Simulation summary

At the r²SCAN level, Tl3BiF6 (P21/c) shows a D_calc of 7.37 g/cm³, a formation energy with respect to competing phases of 43 meV atom⁻¹ and a cohesive energy of 3.53 eV/atom.
According to PBE0, of the electrons alone, at long wavelengths, cesium perrhenate (CsReO₄) (#198) has an optical birefringence of 0.000 and a refractive index of 1.499.
In experiments on GaAs0.75Sb0.25 (alloy, F-43m), the band gap is 1.08 eV (film, 300 K, photoemission). According to HSE, Ga4SbAs3 (P-43m) has a theoretical band gap E_g of 0.83 eV.
According to r²SCAN, of the electrons alone, at long wavelengths, HfP₂O₆ (#4) has an optical birefringence of 0.088 and a refractive index of 1.732.
According to r²SCAN+rVV10, Ba₂TbInSe₅ (#36) has a shear elastic modulus of 23 GPa and an elastic modulus (E) of 58 GPa.
At the r²SCAN level, Co₃Ti₁₅N₁₁ (#123) (remark: the magnetic order is undecided) shows a largest site-resolved magnetic moment of 1.44 μB, a saturation magnetic polarisation J_s of 0.12 T, an absolute value of the spin polarization at E_F of 24 % and a lowest energy among non-FM spin configurations, referenced to FM of 0.0 meV per magnetic atom.
According to r²SCANh, Li₅Cu₃Ti₃GeO₁₂ (#2) has an optical permittivity ε_opt of 5.02, a wavenumber of the lowest optical phonon at the Γ point of 72 cm^-1, a highest zone-centre vibrational frequency including the LO shift of 802 cm^-1, a static birefringence of 1.95 and a lowest polar transverse optical phonon frequency ω_TO of 87 cm^-1.
At the r²SCAN level, BiCd₂BF₄ (#82) shows a high-frequency dielectric constant ε_∞ (r2SCAN) of 4.76.
According to HSE, ordered ZnSnAs₁.₅P₀.₅ (#5) has a theoretical band gap E_g of 0.97 eV.
According to r²SCAN+rVV10, Pt₂ThSe₄ (#12) has a shear elastic modulus of 28 GPa and an elastic modulus (E) of 74 GPa.
According to Boltzmann equation in r²SCAN, AgCd2AlS4 (I-42m) has a relative coherence contribution to the lattice thermal conductivity at 300 K (BTE, r2SCAN) of 4.03 %, a ratio of κ_L in the most conductive direction to that in the least conductive at 300 K (Boltzmann transport, r²SCAN) of 1.08, a κ_lat along the lowest-conductivity axis (T = 300 K, r²SCAN) of 2.10 W/(m·K), a mean fractional phonon linewidth at T = 300 K from r²SCAN Boltzmann transport calculations of 2.53 % and a Tr(κ_L)/3 at 300 K from DFT (r2SCAN) and the Boltzmann transport equation of 2.23 W/(m·K).
Experiment gives In2Ge2O7 (C2/m) a band gap of 4.43 eV. At the HSE level, indium germanate (In₂Ge₂O₇) (#227) shows a theoretical band gap E_g of 3.09 eV.
According to r²SCAN+rVV10, Tl2MoS4 (Pnma) has a D_calc of 5.53 g/cm³, a formation energy with respect to competing phases of 45 meV atom⁻¹ and a cohesive energy of 3.86 eV/atom.
At the r²SCAN+rVV10 level, Ti₂Co₂SnTe(1 0 1) (#115) (non-spin-polarized) (remark: may be polar) shows a surface energy per unit area of 2.04 J m⁻².
According to AMSET without the carriers' screening of phonons (r²SCAN's bands fitted to HSE06's, with spin-orbit coupling), ordered Mg₀.₂₅Cd₀.₅Zn₀.₂₅Sb (#7) (temperature: 600, bands: hse06, carriers: electrons, doping: 19) has an n-type carrier mobility at 600 K computed with AMSET of 188 cm²/(V s), an AMSET electron mobility along the second-best axis at 600 K of 197 cm²/(V s), a polar optical phonon (POP) fraction of intrinsic electron scattering at 600 K of 95 %, a 1/τ_POP (electrons, pure crystal, 600 K) of 36.1 per ps, an AMSET-calculated mobility at 600 K for an electron concentration of 10¹⁹ cm⁻³ of 161 cm²/(V s) and an AMSET n-type conductivity at 600 K for n = 10¹⁹ cm⁻³ of 258 S/cm.
At the r²SCAN+U level, NaMoO2 (R-3m) shows a bulk elastic modulus of 108 GPa.
According to r²SCAN, MnCo₃Al₂ (#123) has a V/N of 11.5 Å3/atom.
At the r²SCAN+rVV10 level, W3Te2S4 (Fmm2) shows a V/N of 21.0 Å3/atom.
According to r²SCAN+rVV10, Th₂Bi₃Te (#99) has a formation energy of -0.92 eV/atom.
Measurements on SiS2 (Ibam) find a formation enthalpy of -250 kJ/mol, or -0.88 eV/atom (298 K, thermochemical tables). According to HSE, silicon disulfide (SiS₂) (#88) has a formation energy of -0.76 eV/atom.
At the Boltzmann equation in PET-MAD, on a structure that the potential relaxed and DFT didn't level, copper aluminum disulfide (CuAlS₂) (#115) (temperature: 300) shows a mean phonon thermal conductivity κ_ph at 300 K from the Peierls-Boltzmann equation with a learned interatomic potential of 8.53 W/(m·K), a lattice thermal conductivity along the most conductive direction at 300 K from the Boltzmann transport equation with a machine-learned potential of 9.75 W/(m·K), a κ_L along the lowest-κ direction at 300 K (MLIP, BTE) of 6.09 W/(m·K), a ratio of largest to smallest principal lattice thermal conductivity at 300 K from the phonon Boltzmann equation with a machine-learnt potential of 1.60, a Tr(κ_L)/3 of the isotope-pure crystal at 300 K from the phonon Boltzmann equation with an ML interatomic potential of 8.58 W/(m·K) and an average phonon linewidth-to-frequency ratio at 300 K from the Boltzmann transport equation with a machine-learned interatomic potential of 3.09 %.
At the r²SCAN level, SrGa₂TiN₄ (#152) shows a net magnetization of 0.00 μB per atom.
At the HSE06, intrinsic part, bands filled at 300 K level, LiSnBi₂Sb (#166) shows a spin Hall conductivity (HSE06) of 300 ħ/e S/cm and a HSE06 intrinsic SHC for a spin current polarized along its flow direction of 124 ħ/e S/cm.
According to Boltzmann equation in r²SCAN+U, NiPd₄O₅ (#84) (temperature: 300) (remark: without scattering by spins) has an average lattice thermal conductivity at 300 K (r2SCAN+U) of 46.2 W/(m·K), a r2SCAN+U BTE phonon thermal conductivity κ_ph in the direction of poorest heat conduction at 300 K of 43.05 W/(m·K) and a κ_lat anisotropy ratio (max/min) at 300 K from BTE calculations using r2SCAN with a Hubbard U correction of 1.22.